Simulation summary

crystal  space group  case  functional  remark  volume [Å³/atom]  observed
MgAu2Al  P63/mmc, no. 194  under uniaxial strain of -3% in the [0001] direction  MACE-MPA-0 (machine-learned potential)  -  18.0  -
anatase-type SnO2  -  -  LDA  -  13.9  SnO2 (P42/mnm): volume 11.91 Å³/atom (diffraction)
MnVP2  P-3m1, no. 164  -  SevenNet-0 (machine-learned potential)  doubtful: it relaxed to a cell whose proportions differ from the given one's by over 8%  12.4  -
In3PAs2  I-4m2, no. 119  -  LDA  -  26.9  -
SnMoTeO8  P3m1  -  PBE+D3(BJ)  -  16.4  -
Sn2Ge3SiN8  C2/m, no. 12  under uniaxial strain of +0.8% in the [100] direction  MACE-MPA-0 (machine-learned potential)  -  11.0  -
cubic perovskite KTaO3  -  (001) in-plane biaxial strain of -2%  r²SCAN  -  12.3  unstrained KTaO3 (Pm-3m): volume 12.69 Å³/atom (298 K, diffraction)
NiTa2O6  P-1, no. 2  -  PET-OMat-S (machine-learned potential)  -  12.9  NiTa2O6 (P42/mnm): volume 11.33 Å³/atom (diffraction)